| Crystal | Space group | Case | Method | Remark | Result | experiment |
|---|---|---|---|---|---|---|
| Nb5MoN6 | P-6m2 | under biaxial strain of -0.8% in the (0001) plane | DFT (PBEsol) | - | unit cell dimension a 2.902 Å; c-axis lattice parameter 17.10 Å; density 8.581 g/cm³; ⟨dNN⟩ 2.193 Å; minimum first-shell coordination distance d_min of N 2.168 Å; longest center-to-vertex distance in the N coordination polyhedron 2.210 Å | - |
| 6H-carborundum | - | P63mc symmetry prior to optimization | GFN1-xTB (tight binding) | - | calculated Eg (direct) 2.961 eV | SiC (cubic, F-43m): smallest direct gap 6.0 eV (300 K) |
| Na5MnO5 | C2/c | spin polarisation off | r2SCAN meta-GGA | doubtful: it includes the strain energy of another functional's geometry | ΔE vs. FM start 1412 meV per Mn atom | - |
| SnPbSeTe | P4/mmm | uniaxial strain ∥ [001]: -3% | DFT (PBEsol) | - | mean transverse normal strain 0.141 % | - |
| ordered Ga0.5Al0.5N | P3m1 | under biaxial strain of +1% in the (0001) plane | PET-OMAD-S+D3(BJ) (machine-learned potential) | - | volume 11 Å3/atom | - |
| Hf2VC3 | C2/m | uniaxial strain ∥ [010]: +1% | DFT (PBE) | - | unit cell dimension a 13.83 Å; lattice parameter b 3.215 Å; c-axis lattice parameter 6.347 Å; density 10.73 g/cm³; ⟨dNN⟩ 2.192 Å; minimum first-shell coordination distance d_min of V 2.118 Å | - |
| lithium selenate | Cmcm | - | MACE-MPA-0 (machine-learned potential) | - | volume 11 Å3/atom | Li2SeO4 (R-3): volume 12.41 Å³/atom (diffraction) |
| ordered Cd0.5Hg0.5Se0.25Te0.75 | R3m | - | PBE+D3 | - | calculated electronic band gap 0.0 eV | - |
| TiTaVSi6 | P2 | - | AM05 | - | volume 13 Å3/atom | - |
| zinc rhodate spinel | - | in the MnRh2O4 lattice | LDA+U | - | calculated Eg (direct) 0.746 eV | unstrained ZnRh2O4 (spinel, Fd-3m): band gap 2.2 eV (approximate value) |
| ordered Hf0.25Zr0.75O2 | Amm2 | under biaxial strain of -3% in the (001) plane | r2SCAN meta-GGA | - | volume 11 Å3/atom | - |
| zinc-blende copper monoxide | - | - | r2SCAN meta-GGA | - | density of states within about 0.2 eV of the Fermi energy 1.132 states/eV per atom; mean Fermi speed 2.868 10⁵ m/s; energy relative to the P42/mmc phase 181.0 meV/atom | - |
| CsCl-type iron monoaluminide | - | at 7.5 gigapascals | DFT (PBEsol) | - | density of states within about 0.2 eV of the Fermi energy 1.032 states/eV per atom; mean Fermi speed 3.393 10⁵ m/s; spin polarization ratio near the Fermi energy -68.58 %; maximum site-projected spin moment 0.668 μ_B; free-carrier plasma energy averaged over all directions 6.130 eV; bulk resistivity × MFP, directional mean 5.761 10⁻¹⁶ Ω m² | FeAl (Pm-3m) at ambient pressure: ordered moment 0 μB (for Fe) |
| A-type yttrium sesquioxide | - | [11-20]–[0001] shear strain: +4.5% | GLLB-SC | - | calculated Eg (direct) 7.782 eV | unstrained Y2O3 (cubic, Ia-3): band gap 5.6 eV |
| ZrCo3B2 | P6/mmm | uniaxial strain ∥ [11-20]: +2% | r2SCAN meta-GGA | - | volume 10 Å3/atom | unstrained ZrCo3B2 (P6/mmm): volume 10.39 Å³/atom (diffraction) |
| indium(II) sulfide | - | ultrathin sheet, uniaxial ε = +1.2% along the shortest lattice translation | DFT (PBEsol) | - | me* 0.23 m₀ | - |